Computed values

* Al3 Ga1 N4 (Cm, monoclinic): DFT (PBEsol) calculated minimum direct energy gap 3.456 eV; vs expt.: Al0.75Ga0.25N (alloy, wurtzite, P63mc): band gap = 5.25 eV (film, 300 K, deep-UV photoluminescence)
* H2 I1 La1 (R-3m, rhombohedral), +4.5% shear deformation between [11-20] and [1-100]: rVV10 calculated minimum direct energy gap 2.567 eV
* Cu1 La1 S2 (P3m1, trigonal), +0.75% shear deformation between [0001] and [1-100]: HSE06 hybrid DFT calculated minimum direct energy gap 3.034 eV, energy relative to the unstrained structure 0.077 meV per atom, shear stress 0.143 GPa
* PbHfO3 (Ima2): DD-r2SCANH calculated minimum direct energy gap 4.090 eV; vs expt.: PbHfO3 (perovskite, Pbam): band gap = 3.4 eV (optical measurement)
* Br1 Cs1 F2 Sn1 (Cm, monoclinic), uniaxial strain ∥ [010]: +1.5%: HSE06 hybrid DFT calculated minimum direct energy gap 3.815 eV
* Au2 Br1 I1 (P-421m, tetragonal), uniaxial strain ∥ [110]: -0.5%: HSE06+D3(BJ) calculated minimum direct energy gap 2.676 eV, energy relative to the unstrained structure 0.040 meV per atom, uniaxial stress σ (positive in tension) -0.092 GPa
* zinc metagermanate (Amm2, orthorhombic), +3% [010] uniaxial strain, lateral dimensions fixed: DFT (PBEsol) calculated minimum direct energy gap 1.340 eV
* Al1 As3 In2 (C2221, orthorhombic): HSE12 calculated minimum direct energy gap 1.393 eV
* Cs1 P2 Rb1 Zn2 (P-3m1, trigonal): DFT (PBEsol) calculated minimum direct energy gap 0.765 eV
* Ba2 Cl2 Mg1 O2 (C2/m, monoclinic): r2SCAN meta-GGA calculated minimum direct energy gap 4.596 eV
* AlB4P4Sb (I-4): HISS calculated minimum direct energy gap 2.757 eV
* Ba4 Cl4 I1 Sb1 (Cm, monoclinic), uniaxial strain ∥ [010]: +1%: TPSSh calculated minimum direct energy gap 2.365 eV
* Ga1 Na1 S1 Te1 (Cc, monoclinic), fixed AgGaSTe cell: r2SCAN meta-GGA calculated minimum direct energy gap 2.636 eV
* chalcostibite CuSbS2 (Pnma), +3% uniaxial strain along [100]: HSE06 hybrid DFT calculated minimum direct energy gap 1.608 eV; vs expt.: unstrained CuSbS2 (Pnma): smallest direct gap = 1.6 eV (300 K, optical absorption)
* Ca4 Se1 Te3 (Cmmm, orthorhombic), uniaxial strain ∥ [010]: +3%: HSE06 hybrid DFT calculated minimum direct energy gap 2.399 eV
* As1 Ga3 P2 (I-4m2, tetragonal), biaxially strained by -1% in the (001) plane: HSE06 hybrid DFT calculated minimum direct energy gap 2.259 eV, energy relative to the unstrained structure 2.047 meV per atom, mean in-plane stress (negative in compression) -1.415 GPa
* Al1 Ga1 In4 N6 (Pm, monoclinic), uniaxial strain ∥ [100]: +2%: HSE06 hybrid DFT calculated minimum direct energy gap 1.168 eV, energy relative to the unstrained structure 3.455 meV per atom, uniaxial stress σ (positive in tension) 4.067 GPa
* strontium aluminum tantalate (I4/m, tetragonal): SCAN0 calculated minimum direct energy gap 6.322 eV
* As1 Cu2 S8 Sb1 (C2, monoclinic): rVV10 calculated minimum direct energy gap 0.795 eV
* lanthanum copper oxytelluride (P4/nmm, tetragonal), fixed AcCuOTe cell: DFT (PBEsol) calculated minimum direct energy gap 1.106 eV; vs expt.: unstrained LaCuOTe (ZrCuSiAs type, P4/nmm): band gap = 2.3 eV
* 4H-tin disulfide: DFT-LDA calculated minimum direct energy gap 1.275 eV; vs expt.: SnS2 (P-3m1): smallest direct gap = 2.88 eV (optical measurement)
* TaIrSi (F-43m), -4.5% uniaxial strain along [111]: DSH calculated minimum direct energy gap 1.678 eV
* Cd1 Mg2 O3 (P-3m1, trigonal), ε_biax = +1.6% in the (10-10) plane, all other strains zero: mBEEF calculated minimum direct energy gap 2.619 eV
* Be1 S2 Se2 Zn3 (Pm, monoclinic): HISS calculated minimum direct energy gap 3.469 eV, direction-averaged hole mass mh (harmonic mean) 0.409 m_e, arithmetic mean of the Voigt and Reuss shear moduli 38.33 GPa, isotropic Young's modulus in the Voigt–Reuss–Hill (VRH) scheme 98.52 GPa, Poisson's ratio (Voigt–Reuss–Hill average) 0.285, longitudinal sound velocity vl (polycrystalline) 5.321 km s⁻¹